DFT results

Co2FeLiS4 in I-4, tetragonal was studied in DFT-r2SCAN, where its maximum local magnetic moment equals 3.43 Bohr magnetons, its Js equals 0.08 T and its E(lowest non-FM order) − E(FM) equals -316 meV per magnetic atom.
Be5Fe in F-43m, cubic was studied in DFT-PBE, where its maximum local magnetic moment equals 1.35 Bohr magnetons, its Js equals 0.35 T, its magnitude of the spin polarization at the Fermi level equals 68 % and its E(lowest non-FM order) − E(FM) equals 26 meV per magnetic atom.
Within r²SCAN+rVV10, Cr2CF2 in P-3m1 is found to have a maximum local magnetic moment of 2.46 Bohr magnetons, a Js of 0.00 T and an E(lowest non-FM order) − E(FM) of -314.8 meV per magnetic atom.
bracewellite (CrHO2) was studied in r²SCAN+rVV10, where its maximum local magnetic moment equals 2.36 Bohr magnetons, its Js equals 0.00 T and its E(lowest non-FM order) − E(FM) equals -9 meV per magnetic atom.
Ni2Y in P6/mmm, hexagonal was studied in DFT-r2SCAN, where its maximum local magnetic moment equals 0.40 Bohr magnetons, its Js equals 0.00 T, its magnitude of the spin polarization at the Fermi level equals 0.0 % and its E(lowest non-FM order) − E(FM) equals -4 meV per magnetic atom.
pseudo-hollandite Cr5Se8Tl was studied in DFT-r2SCAN, where its maximum local magnetic moment equals 2.94 Bohr magnetons and its Js equals 0.57 T.
Within DFT-HSE06, F6HfV in Fm-3m, cubic is found to have a maximum local magnetic moment of 2.29 Bohr magnetons, a Js of 0.00 T and an E(lowest non-FM order) − E(FM) of -1 meV per magnetic atom.
Al3Co4Fe in Im-3m, cubic was studied in DFT-PBE, where its maximum local magnetic moment equals 2.67 Bohr magnetons, its Js equals 0.63 T, its magnitude of the spin polarization at the Fermi level equals 100 % and its E(lowest non-FM order) − E(FM) equals 41 meV per magnetic atom.
CoRh in Pm-3m was studied in DFT-r2SCAN, where its maximum local magnetic moment equals 2.32 Bohr magnetons, its Js equals 1.49 T, its magnitude of the spin polarization at the Fermi level equals 74 % and its E(lowest non-FM order) − E(FM) equals 122 meV per magnetic atom.
KVOF3 in Aea2 was studied in r²SCAN+rVV10, where its maximum local magnetic moment equals 0.72 Bohr magnetons, its Js equals 0.00 T and its E(lowest non-FM order) − E(FM) equals -9 meV per magnetic atom.
As3CeRh5 in Cmcm, orthorhombic was studied in DFT-PBE, where its maximum local magnetic moment equals 0.85 Bohr magnetons, its Js equals 0.00 T, its magnitude of the spin polarization at the Fermi level equals 0.0 % and its E(lowest non-FM order) − E(FM) equals -4 meV per magnetic atom.
Within r²SCAN+U, TbMnWO6 in Pna21 (remark: 4f moments left out) is found to have a maximum local magnetic moment of 3.32 Bohr magnetons, a Js of 0.44 T and an E(lowest non-FM order) − E(FM) of 3 meV per magnetic atom.
Cs2MnF5 in Cmc21 was studied in PBE+U (remark: the magnetic order is undecided), where its maximum local magnetic moment equals 3.29 Bohr magnetons, its Js equals 0.25 T and its E(lowest non-FM order) − E(FM) equals 0.0 meV per magnetic atom.
O4OsRb2 in Amm2, orthorhombic was studied in DFT-r2SCAN, where its maximum local magnetic moment equals 0.67 Bohr magnetons, its Js equals 0.00 T and its E(lowest non-FM order) − E(FM) equals -61 meV per magnetic atom.
Ag2CrF6 in P1 was studied in r²SCAN+U, where its maximum local magnetic moment equals 2.15 Bohr magnetons, its Js equals 0.18 T and its E(lowest non-FM order) − E(FM) equals 5 meV per magnetic atom.
Ag4Cu2O8Pb in I4/mmm, tetragonal was studied in DFT-r2SCAN, where its maximum local magnetic moment equals 0.29 Bohr magnetons, its Js equals 0.00 T, its magnitude of the spin polarization at the Fermi level equals 10 % and its E(lowest non-FM order) − E(FM) equals 5.7 meV per magnetic atom.
CrRh2Te4 in C2/m, monoclinic was studied in DFT-PBE, where its maximum local magnetic moment equals 3.14 Bohr magnetons, its Js equals 0.00 T, its magnitude of the spin polarization at the Fermi level equals 0.0 % and its E(lowest non-FM order) − E(FM) equals -31 meV per magnetic atom.
Experiment gives MnP (Pnma) an ordered moment of 1.29 μB (for Mn) and a saturation moment per atom of 0.645 μB (0 K). orthorhombic MnP in Pnma, orthorhombic was studied in DFT-r2SCAN, where its maximum local magnetic moment equals 2.25 Bohr magnetons, its Js equals 0.00 T, its magnitude of the spin polarization at the Fermi level equals 0.0 % and its E(lowest non-FM order) − E(FM) equals -26 meV per magnetic atom.
As measured, CoO6V2 (C2/m) has an ordered moment of 4.77 μB (for Co, 4 K, neutron powder diffraction) and a saturation moment per atom of 0.5 μB (powder, in a saturating field, 2 K, SQUID-VSM). Within r²SCAN+U, alpha-CoO6V2 (remark: the magnetic order is undecided) is found to have a maximum local magnetic moment of 2.57 Bohr magnetons, a Js of 0.00 T and an E(lowest non-FM order) − E(FM) of 0.0 meV per magnetic atom.
Mn2NiO6V in P-1, triclinic was studied in r²SCAN+rVV10, where its maximum local magnetic moment equals 3.85 Bohr magnetons, its Js equals 0.00 T and its E(lowest non-FM order) − E(FM) equals -50 meV per magnetic atom.
Within DFT-r2SCAN, CrFe2GaGe2 in Amm2, orthorhombic (remark: the magnetic order is undecided) is found to have a maximum local magnetic moment of 2.30 Bohr magnetons, a Js of 0.00 T, a magnitude of the spin polarization at the Fermi level of 0.0 % and an E(lowest non-FM order) − E(FM) of -2 meV per magnetic atom.
MnCl in R-3m was studied in r²SCAN+U+rVV10, where its maximum local magnetic moment equals 4.37 Bohr magnetons, its Js equals 0.00 T and its E(lowest non-FM order) − E(FM) equals -311 meV per magnetic atom.
K4V7O16 in Cm was studied in r²SCAN+U (remark: the magnetic order is undecided), where its maximum local magnetic moment equals 1.44 Bohr magnetons, its Js equals 0.07 T and its E(lowest non-FM order) − E(FM) equals -3 meV per magnetic atom.
Fe2P2S7Sr8 in C2/m, monoclinic was studied in r²SCAN+rVV10, where its maximum local magnetic moment equals 2.97 Bohr magnetons, its Js equals 0.00 T, its magnitude of the spin polarization at the Fermi level equals 0.0 % and its E(lowest non-FM order) − E(FM) equals -223 meV per magnetic atom.